| Compound | Symmetry | System | Functional | Result | experiment |
|---|---|---|---|---|---|
| 1T-SnS₂ | - | - | r2SCAN+D4 | theoretical least direct gap 2.23 eV | smallest direct gap = 2.88 eV (optical measurement) |
| Ga4TeS3 | P63/mmc | - | HSE06 | magnetic moment 0.00 μB/atom | - |
| NbMo2O8 | P21/m | - | r2SCAN+rVV10 | volume 12.9 Å³/atom | - |
| Cs2Th5Sb6 | R-3m | - | r2SCAN+rVV10 | density 6.99 g/cm³; energy above competing phases 37 meV/atom; cohesive energy 4.80 eV/atom; states at Fermi level 0.55 per eV per atom | - |
| TiVRu₂ | Fm3̄m, cubic | - | r2SCAN | volume 13.9 Å³/atom | - |
| Ni₅As₅Te₃(001) | C2/m, monoclinic | spin-unpolarized | r2SCAN | surface energy 0.04 J/m2 | - |
| MgBeHfO4 | Pnma | - | r2SCAN | magnetic moment 0.00 μB/atom | - |
| Au₂HfAl(311) | Fm3̄m, cubic | - | PBEsol | work function 4.23 eV | - |